First-principles data

Pd2LaBaSb2 in P-3m1; r²SCAN (remark: without LO-TO splitting); ω_max(Γ): 182 cm^-1
PdMoZr2 in P4/mmm; MACE-MPA-0 (machine-learned potential); volume: 19 A^3/atom
1T-SnSe2 in P-3m1; r2SCAN+D3(BJ); volume: 26 A^3/atom [observed: volume 25.74 Å³/atom (diffraction)]
Ga7As5Sb2 in I-4m2; GGA-PBEsol (remark: without LO-TO splitting); ω_max(Γ): 262 cm^-1
NiTaSi4 in R-3m; LDA; ΔEf: -0.3 eV per atom
NbTa5C4 in P4/m, P = 1.5 GPa; GGA-PBEsol (remark: without LO-TO splitting); ω_max(Γ): 569 cm^-1
NaClF in I4/mmm; TPSS; volume: 18 A^3/atom
CuCd2Ti6 in Fmmm; optPBE-vdW; ΔEf: -0.1 eV per atom
ZnSb2Te in R3m; PBEsol+D3; bulk modulus B0: 49 GPa
Al2PdZr2 in P4/mbm; N12; ΔEf: -0.6 eV per atom
CuC2N2S2 in P-1; r2SCAN+rVV10; highest Γ-point phonon frequency of the simulation cell: 2163 cm^-1; maximum local spin moment: 0.488 Bohr magnetons [observed: ordered moment 0.3 μB (triclinic chain structure, for Cu, 1.4 K, powder neutron diffraction)]
calcium orthovanadate in C2/m; r2SCAN+D3(BJ)-ATM; ΔEf: -3.1 eV per atom [observed: Ca3V2O8 (R3c): formation enthalpy -3782.5 kJ/mol (298 K)]
AgMgF4 in P2_1/c; LDA (remark: without LO-TO splitting); ω_max(Γ): 500 cm^-1
PtZrS3Te in P3m1; GGA-PBEsol; electronic density of states near the Fermi level (within about 0.2 eV): 0.182 states/eV per atom
Ni2Ir2GeSi in P4mm; rev-vdW-DF2; electronic density of states near the Fermi level (within about 0.2 eV): 0.884 states/eV per atom
NiLi5 in P-62m; HISS+SOC; lowest optical phonon frequency at Γ (imaginary shown as negative): 106.8 cm^-1